First-principles data

Compound & Space group & Case & Method & Remark & Result & expt. \\
\hline
As2 Au6 O6 S1 Se1 & No. 146 & - & HISS+SOC & - & calculated smallest direct gap 2.450 eV & - \\
ZrSiO4 & P4/nbm & - & HISS+SOC & - & calculated smallest direct gap 6.080 eV & - \\
O9 Sr3 Ti2 Zr1 & No. 164 & under biaxial strain of +1.2% in the (0001) plane & GW (G₀W₀@HSE06) & - & calculated smallest direct gap 4.354 eV & - \\
Bi4 K1 Rb3 Sr4 & No. 107 & under biaxial strain of +2.4% in the (001) plane & DFT-PBEsol & - & calculated smallest direct gap 0.716 eV & - \\
lithium perrhenate (LiReO4) & No. 82 & - & mBEEF & doubtful & calculated smallest direct gap 4.712 eV & - \\
As1 B2 P1 & No. 122 & biaxially strained by +1.6% in the (100) plane, cell otherwise fixed & HLE17 & - & calculated smallest direct gap 2.255 eV & - \\
Bi4 O4 Se3 & No. 38 & under biaxial strain of -3.6% in the (010) plane & DD-RSH-CAM & - & calculated smallest direct gap 1.776 eV & - \\
Cl1 Na1 O2 & No. 15 & +1% strain along [001], no Poisson relaxation & DFT-HSE06 & - & calculated smallest direct gap 4.287 eV & - \\
Sn4GeTe5 & I4 & - & HISS & - & calculated smallest direct gap 0.865 eV; orientationally averaged effective hole mass (harmonic average) 0.112 m_0 & - \\
Cd2 Ge1 Se4 & No. 121 & under biaxial strain of +0.8% in the (001) plane & DFT-PBEsol & - & calculated smallest direct gap 1.331 eV & - \\
As2 Ga4 N1 Sb1 & No. 121 & pressure: 0.5 GPa & DFT (LDA) & - & calculated smallest direct gap 0.377 eV & - \\
RaMg2TeS2 & Immm & on the lattice of RaMg2SeS2 & DFT-HSE06 & - & calculated smallest direct gap 2.156 eV & - \\
Mn2As3P5 & P1 & - & GAM & doubtful: the gap is so narrow that the bands may be crossed or inverted & calculated smallest direct gap 0.362 eV & - \\
chalcopyrite silver gallium telluride & - & - & PBE0 & - & calculated smallest direct gap 1.763 eV & band gap 1.32 eV \\
F1 H4 Li5 & No. 166 & - & DFT-HSE06 & - & calculated smallest direct gap 4.716 eV & - \\
F1 La1 Te1 & No. 166 & - & LC-ωPBE & - & calculated smallest direct gap 6.924 eV & - \\
Ra1 S2 & No. 15 & under biaxial strain of -1.6% in the (001) plane & DFT-HSE06 & - & calculated smallest direct gap 2.780 eV; strain energy Es 2.615 meV per atom; mean in-plane stress (negative in compression) -0.789 GPa & - \\
zinc germanium nitride (ZnGeN2) & No. 166 & lattice parameters set to ZnSiN2 values & DFT-r2SCAN & - & calculated smallest direct gap 2.074 eV & unstrained ZnGeN2 (Pna21): band gap 3.2 eV \\
B3 magnesium oxide & - & - & DFT-r2SCAN & - & calculated smallest direct gap 4.335 eV & MgO (Fm-3m): band gap 7.67 eV (ground-state structure, not zinc-blende) \\
Hf1 Lu1 O6 Ta1 & No. 102 & - & DFT-HSE06 & - & calculated smallest direct gap 5.247 eV & - \\
K1 P1 S2 & No. 164 & - & M11-L & - & calculated smallest direct gap 1.593 eV & - \\
Mg3 N4 Sn1 Sr1 & No. 8 & biaxially strained by +2.25% in the (001) plane, cell otherwise fixed & GW (G₀W₀@HSE06) & - & calculated smallest direct gap 2.325 eV & - \\
Ga1 In1 S2 Se1 & No. 36 & -2.25% strain along [010], no Poisson relaxation & GW (G₀W₀@r2SCAN) & - & calculated smallest direct gap 2.640 eV & - \\
S1 Se1 Tl1 Y1 & No. 187 & [0001] axis strained uniaxially by -1.2% & GLLB-SC & - & calculated smallest direct gap 3.553 eV & - \\
S1 Sb2 Se1 Te1 & No. 10 & - & DFT-HSE06 & - & calculated smallest direct gap 0.236 eV & - \\
CsMg4PAs2 & P4/mmm & +1% biaxial strain in the (100) plane & DFT-HSE06 & - & calculated smallest direct gap 2.030 eV; strain energy Es 1.133 meV per atom; mean in-plane stress (negative in compression) 0.674 GPa & - \\
wurtzite zinc sulfide & No. 186 & - & DFT-PBEsol & - & calculated smallest direct gap 2.155 eV & band gap 3.91 eV (2H, 2 K, gap at Gamma) \\
AgScSe2 & I-42d & on the lattice of AgInSe2 & DFT-HSE06 & - & calculated smallest direct gap 2.984 eV & - \\
Al2 N1 P1 & No. 31 & under biaxial strain of +1.5% in the (001) plane & evGW0@r2SCAN & - & calculated smallest direct gap 1.559 eV & - \\
Br1 Cl1 Fr1 & No. 12 & pressure: 2 GPa & DFT-r2SCAN & - & calculated smallest direct gap 2.611 eV & - \\
InAl3N4 & Amm2 & - & HISS & - & calculated smallest direct gap 3.995 eV & - \\
Ba2 S4 Sr1 Zn1 & No. 10 & - & DFT-HSE06 & - & calculated smallest direct gap 2.569 eV & - \\